crystal  symmetry  case  theory  remark  work function [eV]  lab value
cubic NaPtInPb  #216  (110) surface, film 4.9 angstroms in thickness  DFT-PBEsol  -  3.13  -
CaF2-type cobalt disilicide  -  (111) surface, film 9.2 angstroms in thickness  r2SCAN+rVV10  -  5.37  CoSi2 (Fm-3m): work function = 4.77 eV (photoemission in ultrahigh vacuum)
vanadium dioxide(B)  -  (100) surface, film 17.2 angstroms in thickness  DFT-r2SCAN  -  4.92  VO2 (P21/c): work function = 4.81 eV
tetragonal Y₂Pd₂Pb  #127  (100) surface, film 3.9 angstroms in thickness  DFT-r2SCAN  -  3.48  -
tetragonal InLiO  #123  (110) surface, film 8.3 angstroms in thickness  DFT-PBE  -  3.95  -
face-centered cubic cobalt  -  (001) surface, film 8.8 angstroms in thickness  DFT-PBE  -  4.59  Co (fcc, Fm-3m): work function = 5 eV
hexagonal tin  #194  (0001) surface, film thickness: 23.0 Å, termination: H  RPBE  -  4.30  -
tetragonal ThRhSi₃  #107  (100) surface, film 4.2 angstroms in thickness  DFT-PBEsol  -  4.43  -
monoclinic IrCoGeSi  #4  (001) surface, film 9.6 angstroms in thickness  DFT (LDA)  -  4.92  -
orthorhombic calcium ruthenium trioxide  #62  (100) surface, film 11.1 angstroms in thickness  DFT-PBE  -  4.43  -
C40 CrSi2  P6222  (0001) surface, 10.5 Å film  DFT-PBE  doubtful  4.23  CrSi2 (P6222): work function = 3.7 eV
L11 NiCu  -  (112̄0) surface, film 7.5 angstroms in thickness  DFT-PBE  -  4.41  -
Cu2TlTe2  I4/mmm  (101) surface, 11.7 Å film  DFT (LDA)  -  5.09  -
TiFeSb  -  (110) slab, thickness ≈ 8 Å  PW91  -  4.07  -
gallium selenide  -  Si on the Ga site in a sheet, in-plane εxx = εyy = +2%, 1/18 substitution  DFT-r2SCAN  doubtful  3.71  -
monoclinic In₆Al  #12  (100) surface, film 17.5 angstroms in thickness  DFT-PBE  -  3.87  -
TiGa₃  -  (100) slab, about 8 Å thick, with aluminum in place of the outermost gallium  DFT-PBEsol  -  4.45  -
trigonal K₂Sn₂CTe  #156  (112̄0) surface, film 5.7 angstroms in thickness  optB86b-vdW  -  2.25  -
hexagonal Li₂Pt  #191  (112̄0) surface, film 10.4 angstroms in thickness  DFT-PBEsol  -  3.59  -
tetragonal CuSnO₂  #99  2D form, 3 ML  PBE+D3(BJ)  doubtful  4.93  -
hexagonal niobium disilicide  -  (0001) surface, film 6.6 angstroms in thickness  DFT-PBE  -  4.20  NbSi2 (P6222): work function = 4.19 eV (298 K)
rhombohedral BaPb₃  #166  (0001) surface, film 22.9 angstroms in thickness  DFT-PBEsol  -  3.15  -
hcp iridium  #194  (112̄0) surface, film 8.3 angstroms in thickness  revPBE  -  4.87  Ir (phase not stated): work function = 5.4 eV (zero-temperature intercept of linear fit in T)
ω-zirconium  #191  (0001) surface, film 14.5 angstroms in thickness  DFT-PBEsol  -  3.49  Zr (α, P63/mmc): work function = 4.05 eV
rhombohedral antimony  -  (112̄0) surface, film 8.8 angstroms in thickness  DFT-PBE  -  4.29  Sb (R-3m): work function = 4.55 eV (polycrystal, preferred literature value)
PtPd2Ni3Si3  Amm2  (010) surface, 5.3 Å film  DFT-PBE  -  4.62  -
tetragonal Hf₂TiC₃  #139  (001) surface, film 13.5 angstroms in thickness  DFT-r2SCAN  doubtful  4.03  -
hexagonal manganese telluride  #194  (112̄0) surface, film 4.0 angstroms in thickness  DFT (LDA)  -  4.35  MnTe (P63mc): work function = 4.2 eV (film, UPS)
trigonal GeSSe  #156  2D form, 2 ML  PBE+D3(BJ)  doubtful  5.48  -
PtAs2  P-3m1  (10-11) surface, 15.7 Å film  DFT-PBEsol  -  4.82  -
cubic SrPtSi  #198  (001) surface, film 13.1 angstroms in thickness  DFT-PBEsol  -  3.39  -
hexagonal NaCuAs  #194  (112̄0) surface, film 4.1 angstroms in thickness  DFT-r2SCAN  -  4.76  -